According to LDA, MgZn2Se3 (space group P3m1) has a heat of formation of -0.83 eV per atom.
According to PW91, ZrNbSr2O6 (space group P4/mmm) has a N(E) within ~0.2 eV of E_F of 0.228 states/eV per atom.
According to revPBE, ordered Hf0.5Ti0.5O2 (space group P-4m2) has a calculated bandgap energy of 2.39 eV. Experiment gives Hf0.5Ti0.5O2 (orthorhombic, Pbcn) an optical gap of 3.42 eV (film, annealed, indirect allowed transition, XPS Hf:Ti 0.38:0.62, optical absorption).
According to LDA, Pb3C2Ge (space group P3m1) (at 3 gigapascals) has a relative change in volume ΔV/V_0 of -4.483 %.
According to PBE, an ultrathin sheet of Ge2PBr (uniaxial ε = +1.2% along the shortest lattice translation) has an ionization potential (IP) of 5.52 eV.
At the HSE03 level, wurtzite Si0.5Ge0.5 (space group P63mc) shows a calculated bandgap energy of 0.85 eV. In the lab, Si0.5Ge0.5 (alloy, amorphous) shows an optical gap of 1.45 eV (film, hydrogenated a-Si,Ge:H, about 50 at.% Ge, glow discharge, Tauc plot).
At the r2SCAN+D3(BJ) level, SnHg2SrO5 (space group P3m1) (remark: doubtful) shows a N(E) within ~0.2 eV of E_F of 0.047 states/eV per atom.
At the SevenNet-0+D3(BJ) (machine-learned potential) level, ordered Hf0.5Zr0.5O2 (space group I-4m2) shows a shear modulus (VRH average) of 43.10 GPa, a modulus of elasticity (Hill average) of 119.6 GPa, a stiffness matrix element C11 of 327.1 GPa, a stiffness matrix element C12 of 97.60 GPa, a stiffness matrix element C13 of 137.6 GPa and a stiffness matrix element C33 of 213.5 GPa.
According to LDA, ScInAsCl (space group R3m) has a harmonic mean of the directional hole effective masses of 1.160 m₀.
At the PBE level, SnRuBa2O6 (space group P4/mmm) shows a N(E) within ~0.2 eV of E_F of 0.307 states/eV per atom and a spin polarization near the Fermi level of -62.74 %.
At the vdW-DF-cx level, Nb4TiC2N3 (space group R-3m) (at 5 gigapascals) shows a N(E) within ~0.2 eV of E_F of 0.382 states/eV per atom.
According to PBEsol, ordered PdGe0.4Si0.6 (space group C2/m) (at 4 gigapascals) has a lattice parameter a of 12.79 Å, a b-axis length of 3.848 Å, a c lattice constant of 6.671 Å, a theoretical density of 8.424 g/cm^3, an average nearest-neighbor distance ⟨d_NN⟩ of 2.417 Å and a shortest Pd nearest-neighbour distance of 2.347 Å.
At the PW91 level, an ultrathin sheet of In2NCl shows a CBM depth below vacuum of 4.74 eV.
At the PBE level, Ti2MgBaO6 (space group R3m) (remark: without LO-TO splitting) shows a highest optical phonon frequency at Γ of 805 cm⁻¹.
At the optB88-vdW level, platinum digermanide (space group Pnnm) shows a calculated bandgap energy of 0.00 eV. As measured, PtGe2 (Pnnm) has a band gap of 0 eV (metallic, no gap).
According to rev-vdW-DF2, Zn3GeO4 (space group R3m) ((0001) plane strained biaxially by -1%) (remark: doubtful) has a harmonic mean of the directional hole effective masses of 3.464 m₀.
At the PBEsol level, ordered Ta0.5Nb0.5N (space group Imm2) shows a compression modulus of 350 GPa.
According to PBEsol, nickel (space group I4/mmm) has a total magnetic moment per atom of 0.00 μ_B/atom. Experimentally, Ni (Fm-3m) has a saturation moment per atom of 0.6 μB (bulk value).
According to PW91, V6SbN2 (space group P312) has a heat of formation of -0.28 eV per atom.
At the PBEsol level, Na2MgSe2 (space group Ibam) (+1.2% uniaxial strain along [001]) shows a ΔE vs. the undeformed cell of 0.181 meV/atom and a stress along the uniaxial loading direction (positive for tension) of 0.350 GPa.
According to LDA, Cu3Pt2Co3 (space group P4mm) (+1.8% shear, axes [001] and [110]) has a total magnetic moment per atom of 0.68 μ_B/atom.
According to GW (G₀W₀@PBE), MgKCsSe2 (space group P-4m2) has a calculated E_g (direct) of 3.141 eV.
At the rev-vdW-DF2 level, Ca2GaIn (space group Amm2) shows a V/N of 27.6 Å^3/atom.
At the PBE level, MnCuTe2 (space group P-3m1) (+1.5% shear strain between [11-20] and [0001]) shows a N(E) within ~0.2 eV of E_F of 0.460 states/eV per atom, a Fermi velocity averaged over the Fermi surface of 4.916 10⁵ m/s, a spin polarization near the Fermi level of 29.15 %, a largest single-site spin moment (m_max) of 3.844 μ_B, a ΔE vs. the undeformed cell of 0.242 meV/atom and a shear stress of 0.229 GPa.
According to r2SCAN, tantalum monosulfide (space group P-6m2) has a V/N of 15.4 Å^3/atom.
At the PBEsol level, hcp cobalt metal (space group P63/mmc) ((0001) plane strained biaxially by +0.8%) shows a N(E) within ~0.2 eV of E_F of 0.828 states/eV per atom, a spin polarization near the Fermi level of -63.18 %, a largest single-site spin moment (m_max) of 1.666 μ_B, a ΔE vs. the undeformed cell of 2.289 meV/atom and an average in-plane stress (σ_xx + σ_yy)/2 (tensile > 0) of 4.139 GPa. As measured, unstrained Co (P63/mmc) has an ordered moment of 1.71 μB (powder, for Co).
At the r2SCAN level, Rb2TeCl3I3 (space group R3m) shows an electron effective mass of 0.46 m₀.
According to PBE+D3(BJ), HfS3 (space group P21/m) has a harmonic mean of the directional hole effective masses of 0.663 m₀.
According to LDA, PbBaOS (space group R3m) (uniaxial strain ∥ [0001]: +1%) has a calculated bandgap energy of 1.83 eV.
At the r2SCAN+rVV10 level, ZnSnN2 (space group R3m) (-2% biaxial strain in the (0001) plane) shows a V/N of 13.2 Å^3/atom.
At the r2SCAN level, Si4GeSn3 (space group Cmm2) (+1.6% biaxial strain in the (001) plane) shows a V/N of 26.0 Å^3/atom.
At the PBEsol level, hcp elemental lithium shows a N(E) within ~0.2 eV of E_F of 0.492 states/eV per atom, a Fermi velocity averaged over the Fermi surface of 7.660 10⁵ m/s, a Drude ħω_p (rms average over x, y and z) of 6.531 eV, a Drude ħω_p (ab-plane component) of 6.532 eV, an unscreened plasma frequency along c of 6.530 eV and a ⟨ρλ⟩ (orientational average) of 9.554 10⁻¹⁶ Ω m². Experiment gives Li (Im-3m) a plasma energy of 6.4 eV (Drude fit to optical data) and a plasma energy of 6.4 eV (by fitting optical data).